Computed values

WPtGe [P-62m] / DFT-PBE / volumetric mass density: 15.91 g/cm^3 / average distance from each atom to its closest neighbor: 2.490 angstrom / a-axis lattice constant: 6.356 angstrom / unit-cell edge length c: 4.042 angstrom / mean distance between the platinum site and the 12 closest atoms: 2.812 angstrom
HfAl [P4/mmm] / DFT-r2SCAN / volumetric mass density: 9.210 g/cm^3 / average distance from each atom to its closest neighbor: 2.961 angstrom / a-axis lattice constant: 2.989 angstrom / unit-cell edge length c: 4.146 angstrom / mean distance between the hafnium site and the 12 closest atoms: 2.970 angstrom [expt.: HfAl (Bf type, Cmcm): density = 9.07 g/cm³ (powder, X-ray density from cell)]
CTi3O8 [R3m] / DFT-PBEsol / volumetric mass density: 1.994 g/cm^3 / average distance from each atom to its closest neighbor: 1.612 angstrom / a-axis lattice constant: 5.414 angstrom / unit-cell edge length c: 27.91 angstrom / mean distance between the titanium site and the 4 closest atoms: 1.796 angstrom
VReS₂Te₂ [P6̄m2] / r²SCAN+D3(BJ) / volumetric mass density: 7.145 g/cm^3 / average distance from each atom to its closest neighbor: 2.537 angstrom / a-axis lattice constant: 3.403 angstrom / unit-cell edge length c: 12.89 angstrom / mean distance between the vanadium site and the 6 closest atoms: 2.657 angstrom
YAl2N3 [C2/c] / DFT-r2SCAN / volumetric mass density: 4.702 g/cm^3 / average distance from each atom to its closest neighbor: 2.023 angstrom / a-axis lattice constant: 5.177 angstrom / unit-cell parameter b: 9.958 angstrom / unit-cell edge length c: 5.282 angstrom / lattice angle β of the conventional cell: 106.5 degrees
SiC [P6₃/mmc] / DFT-PBE / volumetric mass density: 3.925 g/cm^3 / average distance from each atom to its closest neighbor: 2.039 angstrom / a-axis lattice constant: 2.871 angstrom / unit-cell edge length c: 4.752 angstrom / min. NN distance for Si: 2.039 angstrom [expt.: SiC (alpha, P63mc): density = 3.15 g/cm³ (single crystal, whisker, from specific gravity)]
Ti4C3N [Pm-3m] / DFT-PBEsol / volumetric mass density: 5.154 g/cm^3 / average distance from each atom to its closest neighbor: 2.135 angstrom / a-axis lattice constant: 4.269 angstrom / mean distance between the titanium site and the 6 closest atoms: 2.135 angstrom
PbSrTi₂O₆ [Pmm2] / DFT-PBE / volumetric mass density: 5.811 g/cm^3 / average distance from each atom to its closest neighbor: 1.992 angstrom / a-axis lattice constant: 3.813 angstrom / unit-cell parameter b: 7.667 angstrom / unit-cell edge length c: 4.757 angstrom / mean distance between the lead site and the 12 closest atoms: 2.948 angstrom
Hf₂Au [I4/mmm] / DFT-PBEsol / volumetric mass density: 15.54 g/cm^3 / average distance from each atom to its closest neighbor: 2.935 angstrom / a-axis lattice constant: 3.207 angstrom / unit-cell edge length c: 11.51 angstrom / mean distance between the gold site and the 12 closest atoms: 3.026 angstrom [expt.: a = 3.231, c = 11.606 Å (diffraction)]
galena (PbS) [Fm-3m], +1.5% uniaxial strain along [001] / DFT-PBEsol / volumetric mass density: 7.628 g/cm^3 / average distance from each atom to its closest neighbor: 2.948 angstrom / d_min(S–first shell): 2.948 angstrom / longest S bond length in the first coordination shell: 2.997 angstrom / mean lateral strain ε_lat: -0.142 % [expt.: unstrained PbS (galena, Fm-3m): density = 7.58 g/cm³ (298 K, approximate)]
HAlO2 [Cmc21] / PBE+D3(BJ) / volumetric mass density: 3.126 g/cm^3 / average distance from each atom to its closest neighbor: 1.450 angstrom / a-axis lattice constant: 2.875 angstrom / unit-cell parameter b: 11.91 angstrom / unit-cell edge length c: 3.721 angstrom / min. NN distance for Al: 1.888 angstrom [expt.: a = 2.876, b = 12.24, c = 3.709 Å (diffraction, on the paper's own axes); HAlO2 (diaspore, Pnma): density = 3.4 g/cm³ (specific gravity)]
Fe4Co3Pd [P4/mmm], P4/mmm order with 33% unlike pairs / DFT (LDA) / volumetric mass density: 9.403 g/cm^3 / average distance from each atom to its closest neighbor: 2.398 angstrom
Ta3VS10 [Cm] / DFT-PBEsol / volumetric mass density: 4.421 g/cm^3 / average distance from each atom to its closest neighbor: 2.264 angstrom / a-axis lattice constant: 11.75 angstrom / unit-cell parameter b: 6.263 angstrom / unit-cell edge length c: 10.50 angstrom / lattice angle β of the conventional cell: 117.3 degrees
AlB3N2Sb2 [P3m1] / r²SCAN+rVV10 / volumetric mass density: 4.711 g/cm^3 / average distance from each atom to its closest neighbor: 1.981 angstrom / a-axis lattice constant: 2.761 angstrom / unit-cell edge length c: 17.67 angstrom / avg. 1NN shell distance (Sb site): 2.865 angstrom
PbCu₂O₂ [I4₁/amd] / DFT-PBE / volumetric mass density: 7.803 g/cm^3 / average distance from each atom to its closest neighbor: 1.984 angstrom / a-axis lattice constant: 5.591 angstrom / unit-cell edge length c: 9.973 angstrom / mean distance between the lead site and the 6 closest atoms: 2.708 angstrom
BaSrTi₂O₆ [Fm3̄m], +1.5% biaxial strain in the (001) plane / DFT (LDA) / volumetric mass density: 5.673 g/cm^3 / average distance from each atom to its closest neighbor: 2.123 angstrom / d_min(Ti–first shell): 1.937 angstrom / longest Ti bond length in the first coordination shell: 1.984 angstrom / strain component in the direction normal to (001): -0.912 %
Pb₂TeO₅ [C2/m] / DFT-r2SCAN / volumetric mass density: 7.347 g/cm^3 / average distance from each atom to its closest neighbor: 2.012 angstrom / a-axis lattice constant: 14.12 angstrom / unit-cell parameter b: 5.845 angstrom / unit-cell edge length c: 7.377 angstrom / lattice angle β of the conventional cell: 112.6 degrees [expt.: Pb2TeO5 (ottoite, C2/c): density = 8.806 g/cm³ (calculated from X-ray cell)]
PdCo [C2/m] / DFT-PBE / volumetric mass density: 10.32 g/cm^3 / average distance from each atom to its closest neighbor: 2.538 angstrom / a-axis lattice constant: 8.937 angstrom / unit-cell parameter b: 2.680 angstrom / unit-cell edge length c: 4.566 angstrom / lattice angle β of the conventional cell: 103.3 degrees
Cd₂AsI [R3̄m] / DFT-PBEsol / volumetric mass density: 6.814 g/cm^3 / average distance from each atom to its closest neighbor: 2.864 angstrom / a-axis lattice constant: 4.142 angstrom / unit-cell edge length c: 21.00 angstrom / mean distance between the cadmium site and the 3 closest atoms: 2.748 angstrom
ScGaN2 [C2/m] / DFT-PBE / volumetric mass density: 5.505 g/cm^3 / average distance from each atom to its closest neighbor: 2.103 angstrom / a-axis lattice constant: 5.299 angstrom / unit-cell parameter b: 9.549 angstrom / unit-cell edge length c: 5.332 angstrom / lattice angle β of the conventional cell: 106.8 degrees
CoCu₂Al₂ [R3m] / DFT-PBEsol / volumetric mass density: 6.392 g/cm^3 / average distance from each atom to its closest neighbor: 2.504 angstrom / a-axis lattice constant: 2.671 angstrom / unit-cell edge length c: 30.26 angstrom / mean distance between the cobalt site and the 12 closest atoms: 2.570 angstrom
ReCrS₄ [P6̄m2] / rVV10 / volumetric mass density: 5.882 g/cm^3 / average distance from each atom to its closest neighbor: 2.377 angstrom / a-axis lattice constant: 3.126 angstrom / unit-cell edge length c: 12.23 angstrom / mean distance between the rhenium site and the 6 closest atoms: 2.430 angstrom
Pb6C5Ge [P3m1] / r²SCAN+rVV10 / volumetric mass density: 9.268 g/cm^3 / average distance from each atom to its closest neighbor: 2.318 angstrom / a-axis lattice constant: 3.668 angstrom / unit-cell edge length c: 21.16 angstrom / avg. 1NN shell distance (Pb site): 2.277 angstrom
HfTe₂ [Fd3̄m] / DFT-PBEsol / volumetric mass density: 8.132 g/cm^3 / average distance from each atom to its closest neighbor: 2.865 angstrom / a-axis lattice constant: 11.23 angstrom / mean distance between the hafnium site and the 6 closest atoms: 2.865 angstrom